Compound, Symmetry, System, Theory, Remark, Result, measured
tetragonal PuOs2Sn2, "I4/mmm, no. 139", -, rVV10+SOC, -, magnetization M 0.97 μB per atom, -
monoclinic Cs2Se5, "C2/m, no. 12", -, PET-OMAD-S (machine-learned potential), -, volume 33.0 Å3/atom, -
rhombohedral TaSn2S6, "R-3, no. 148", strained +0.75% in shear between [11-20] and [0001], DFT (LDA), -, average DOS within approximately ±0.2 eV of the Fermi level 0.231 states/eV per atom, -
orthorhombic LaIrAg, "Imma, no. 74", -, DFT-PBEsol, -, average DOS within approximately ±0.2 eV of the Fermi level 0.519 states/eV per atom, -
tetragonal YC2, "I4/mmm, no. 139", "ε = +2% along [110], all other strain components zero", TM, -, average DOS within approximately ±0.2 eV of the Fermi level 0.261 states/eV per atom; average electron speed at the Fermi level 9.106 10⁵ m/s, -
cubic Rh3Co, "Pm-3m, no. 221", uniaxial strain ε = +1.5% along [110], PBEsol+DMFT, -, largest long-lived d-shell local moment in the paramagnetic state 0.846 μB; maximum equal-time d-shell moment 1.698 μB; quasiparticle mass enhancement 1.622, -
orthorhombic BaAlInPo4, "I222, no. 23", -, DFT (LDA), -, calculated band gap E_g 0.65 eV, -
A15 V3Pd, -, -, MEAM (force field), -, volume 14.3 Å3/atom, volume 14.07 Å³/atom (diffraction)
trigonal Ga3BN2P2, "P3m1, no. 156", -, vdW-DF2, -, volume 14.9 Å3/atom, -
tetragonal CClN, "I4mm, no. 107", at 1.5 GPa, rVV10, -, volume 19.7 Å3/atom, CClN (Pmmn) at ambient pressure: volume 21.63 Å³/atom (diffraction)
orthorhombic Hf2WTiO8, "C222, no. 21", -, DFT (LDA), -, average DOS within approximately ±0.4 eV of the Fermi level 0.461 states/eV per atom; spin polarisation of the electronic states near the Fermi level 39.00 %; maximum spin magnetic moment on a single atom 0.909 μB, -
Ba2LaRuO6, P-1, -, DFT-PBEsol, doubtful: the gap is so narrow that the bands may be crossed or inverted, calculated band gap E_g 0.13 eV, -